Calculated properties

Crystal & Symmetry & Functional & Result & experiment \\
\hline
half-Heusler lithium zinc nitride & - & r²SCAN+rVV10 & lattice constant a 4.850 Å & a = 4.89 Å (C1 type, ordered) \\
α-Ce$_{3}$Al & - & SCAN & lattice constant a 6.720 Å; lattice constant c 5.356 Å & a = 7, c = 5.42 Å (polycrystal, X-ray diffraction) \\
C15 TaV2 & Fd-3m & r2SCAN meta-GGA & lattice constant a 7.099 Å & a = 7.16 Å (MgCu2 type, neutron diffraction) \\
monoclinic KClO3 & P21/m & vdW-DF3-opt2 & lattice constant a 4.624 Å; lattice constant b 5.553 Å; lattice constant c 6.862 Å; cell angle β 108.18 degrees & a = 4.657, b = 5.591, c = 7.099 Å (single crystal, single-crystal X-ray diffraction, on the paper's own axes) \\
Cu2ZnGeSe4 & I-4 & r²SCAN-L & lattice constant a 5.626 Å; lattice constant c 11.158 Å & a = 5.61 Å (X-ray diffraction) \\
osmium digermanide (OsGe$_{2}$) & C2/m, No. 12 & r²SCAN+D3 & lattice constant a 8.964 Å; lattice constant b 3.096 Å; lattice constant c 7.679 Å; cell angle β 119.19 degrees & - \\
Pb$_{4}$(BO$_{3}$)$_{2}$(SO$_{4}$) & P2$_{1}$/c, No. 14 & r²SCAN+rVV10 & lattice constant a 6.914 Å; lattice constant b 15.777 Å; lattice constant c 9.504 Å; cell angle β 109.77 degrees & - \\
rubidium tetrachloroaurate (RbAuCl$_{4}$) & C2/c, No. 15 & vdW-DF-cx & lattice constant a 12.286 Å; lattice constant b 5.841 Å; lattice constant c 9.900 Å; cell angle β 101.53 degrees & b = 5.902 Å (crystal structure determination, on the paper's own axes) \\
erbium(III) chloride (ErCl$_{3}$) & C2/m, No. 12 & vdW-DF-cx & lattice constant a 6.742 Å; lattice constant b 11.654 Å; lattice constant c 6.481 Å; cell angle β 110.22 degrees & - \\
α-CoI2 & P-3m1 & r²SCANh & lattice constant a 4.060 Å; lattice constant c 6.936 Å & a = 3.96 Å \\
W$_{5}$B$_{21}$ & P6$_{3}$/m, No. 176 & r²SCAN+D3 & lattice constant a 8.941 Å; lattice constant c 6.323 Å & - \\
Hf2InC MAX phase & P63/mmc & SCAN & lattice constant a 3.298 Å; lattice constant c 14.693 Å & a = 3.31 Å (powder, X-ray diffraction) \\